Simulation summary

crystal, symmetry, system, experiment, theory, remark, result
NiPtFe2, "P2/m, no. 10", -, -, PBEsol, -, electronic density of states near the Fermi level (within about 0.2 eV) 0.897 states/eV per atom; near-E_F spin polarization -57.18 %; largest local spin magnetic moment μ_spin 2.805 Bohr magnetons
YNi2B2C, I4/mmm, -, "a = 3.528, c = 10.546 Å (polycrystal, X-ray diffraction)", PBE, -, a 3.536 angstrom; length of lattice vector c 10.44 angstrom; crystallographic density D_x 6.104 g cm⁻³; mean NN distance 1.861 angstrom
zinc-blende indium(III) antimonide, -, +2% uniaxial strain along [001], "unstrained InSb (zinc blende, F-43m): highest zone-centre phonon = 180 cm⁻¹ (Raman spectroscopy)", PBE, without LO-TO splitting, highest Γ-point phonon frequency 165 cm^-1
potassium fluoride, "Fm-3m, no. 225", at 4 GPa, "KF (Fm-3m) at ambient pressure: a = 5.34 Å (298 K); KF (NaCl structure, Fm-3m) at ambient pressure: density = 2.5 g/cm³", r2SCAN, -, a 5.161 angstrom; crystallographic density D_x 2.807 g cm⁻³; mean NN distance 2.581 angstrom; minimum first-shell distance around F 2.581 angstrom; longest F–neighbour distance in the first coordination sphere 2.581 angstrom; volumetric change -8.495 %